crystal & symmetry & system & method & remark & result & measured \\
\hline
orthorhombic CrMoAs$_2$ (110) surface & Pmc2$_1$, #26 & 11.6 Å film & SevenNet-0 (machine-learned potential) & - & surface energy 0.79 J/m² & - \\
r-BN & R3m & neutral H interstitial, 50-atom cell & DFT-LDA & - & calculated widest gap near the Fermi level 3.371 eV; calculated gap between filled and empty levels 0.000 eV & undoped BN (3-layer polytype, R3m): optical gap 5.95 eV (8 K, micro-photoluminescence) \\
rhombohedral RbLaS2 (11-20) surface & R-3m & t_film = 4.3 Å & SCAN+rVV10 & doubtful: it includes the strain energy of another functional's geometry & surface energy 0.61 J/m² & - \\
hexagonal YInO$_3$ & P6$_3$cm, #185 & tellurium substitutional on indium ($\mathrm{Te_{In}}$), 1 in 6 & r2SCAN+rVV10 & - & substitution energy 3.91 eV & - \\
rhombohedral CaRuGa$_2$ & R-3m, #166 & - & PET-MAD-S 1.6 (machine-learned potential) & - & volume 20.1 Å³ per atom & - \\
tetragonal Hf$_2$Ga$_5$ & P4/mbm, #127 & - & MACE-MPA-0 (machine-learned potential) & - & bulk modulus 75 GPa & - \\
rhombohedral Sn$_2$In$_3$AuS$_8$ & R3m, #160 & neutral missing sulfur atom ($\mathrm{v_{S}}$) (next to 3 In and 1 Sn), 28-atom cell & GGA-PBEsol & - & density of states within about 0.4 eV of the Fermi level 0.118 states/eV per atom & - \\
tetragonal Nb$_5$Cu$_4$Si$_4$ & I4/m, #87 & gold substitutional on copper ($\mathrm{Au_{Cu}}$), 25% Au & HSE & - & density of states within about 0.4 eV of the Fermi level 0.259 states/eV per atom & - \\
monoclinic Y$_6$As$_5$S & C2/m, #12 & - & HSE & - & density of states within about 0.4 eV of the Fermi level 0.148 states/eV per atom & - \\
tetragonal Ca$_2$Rh$_3$NiGa$_4$ & P-4m2, #115 & neutral rhodium-on-gallium antisite ($\mathrm{Rh_{Ga}}$) (site 3 of 3), 30-atom cell, from the pure elements & GAM & doubtful: it includes the strain energy of another functional's geometry & formation energy 1.89 eV & - \\
cubic Ca$_6$PtO$_8$ & Fm-3m, #225 & sulfur substitutional on oxygen ($\mathrm{S_{O}}$) (6-fold site), 1 in 32 & HSE & - & calculated widest gap near the Fermi level 3.598 eV; calculated gap between filled and empty levels 3.598 eV & - \\
ZrWMoS$_6$ & - & nanosheet & r²SCAN & - & calculated widest gap near the Fermi level 0.897 eV; calculated gap between filled and empty levels 0.394 eV & - \\
monoclinic Y$_2$Al$_3$Si$_2$ & C2/m, #12 & - & DFT-LDA & doubtful: it includes the strain energy of another functional's geometry & formation energy -0.62 eV per atom & - \\
monoclinic Hf$_6$PdCu & C2/m, #12 & silver substitutional on copper ($\mathrm{Ag_{Cu}}$), 1 in 4 & r2SCAN+rVV10 & - & density of states within about 0.4 eV of the Fermi level 0.838 states/eV per atom & - \\
Sr3CoC3N3 & P63/m & - & r2SCAN+rVV10 & - & formation energy -0.78 eV per atom & - \\
orthorhombic ordered Hg$_{0.2}$Zn$_{0.8}$S$_{0.6}$Se$_{0.4}$ & Imm2, #44 & - & PET-MAD-S 1.6+D3(BJ) (machine-learned potential) & - & formation energy -0.81 eV per atom & - \\
rhombohedral GeBi$_2$Se$_4$ & R-3m, #166 & nanosheet, 2 layers & r2SCAN+rVV10 & - & electron affinity 4.86 eV & - \\
Mg2Ni3B & R-3m & neutral B-on-Ni antisite, 24-atom cell & r²SCAN & - & density of states within about 0.4 eV of the Fermi level 0.390 states/eV per atom & - \\
orthorhombic SrSiO$_3$ & Pna2$_1$, #33 & - & rigid-ion Morse (force field) & - & shear modulus (Hill average) 13.82 GPa; Young's modulus (Hill average) 37.51 GPa; Poisson's ratio (Hill average) 0.357; longitudinal speed of sound in a polycrystal 4.534 km/s; transverse speed of sound in a polycrystal 2.136 km/s; elastic Debye temperature 273.4 K & - \\
rhombohedral YScPd$_4$Sn$_2$ & R-3m, #166 & - & HSE & doubtful: it includes the strain energy of another functional's geometry & formation energy -1.07 eV per atom & - \\
monoclinic HfSSe & P2$_1$/m, #11 & nanosheet, 1 layer & MS2 & - & ionization potential 6.02 eV & - \\
tetragonal Sc$_2$Ni$_4$GaGe$_3$ & P-4m2, #115 & tin substitutional on gallium ($\mathrm{Sn_{Ga}}$), 1 in 4 & PET-MAD-S 1.6 (machine-learned potential) & - & substitution energy 0.96 eV & - \\
Au2AlGaGe2Se8 & C2 & - & GGA-PBEsol & - & mean electron effective mass 0.09 electron masses & - \\
orthorhombic V$_5$Si (100) surface & Cmmm, #65 & 6.1 Å film & HSE & - & density of states within about 0.2 eV of the Fermi level 0.650 states/eV per atom & - \\
tetragonal BaHgAsF (100) surface & P4/nmm, #129 & 8.9 Å film & HSE & doubtful: it includes the strain energy of another functional's geometry & surface energy 0.45 J/m² & - \\
monoclinic Hf$_2$TiNbSi$_8$ & Pm, #6 & neutral missing silicon atom ($\mathrm{v_{Si}}$) (site 4 of 8), 24-atom cell & HSE & - & density of states within about 0.4 eV of the Fermi level 0.239 states/eV per atom & - \\
monoclinic BaAg$_2$SiSe$_2$Te$_2$ (100) surface & C2, #5 & 14.7 Å film & HSE & doubtful: the cells may differ in a second way, such as a distortion that only some of them made, so their differences needn't come from the stated change & electron affinity 3.63 eV & - \\
hexagonal Mg$_3$Y$_3$PdCu$_2$ & P-62m, #189 & - & vdW-DF2 & - & density of states within about 0.2 eV of the Fermi level 1.004 states/eV per atom & - \\
monoclinic MgCu$_2$SiSTe$_3$ & Cm, #8 & bismuth substitutional on tellurium ($\mathrm{Bi_{Te}}$) (site 1 of 2), 1 in 12 & HSE & doubtful: it includes the strain energy of another functional's geometry & substitution energy 2.11 eV & - \\
monoclinic ordered ScTa$_{0.25}$Nb$_{0.75}$O$_4$ & C2, #5 & - & r²SCAN & - & onset of strong absorption (10 per μm) 4.225 eV; reflectance at 589 nm 16.14 %; refractive index at 589 nm 2.343; extinction coefficient at 589 nm 0.000; refractive index at 193 nm 2.248; extinction coefficient at 193 nm 1.575 & - \\
Bi4Te4SeS & P2/m & - & r2SCAN+D3(BJ) & - & volume 32.4 Å³ per atom & - \\
rhombohedral Rh$_2$Co$_5$ & R-3m, #166 & - & r²SCAN & - & formation energy 0.03 eV per atom & - \\